Benchmark for C12H18Cu4I4N4 (P-1)

Volume. Calculations give 11.63 Å³/atom with r²SCAN+rVV10. Measurements give 12.21 Å³/atom (200 K, diffraction).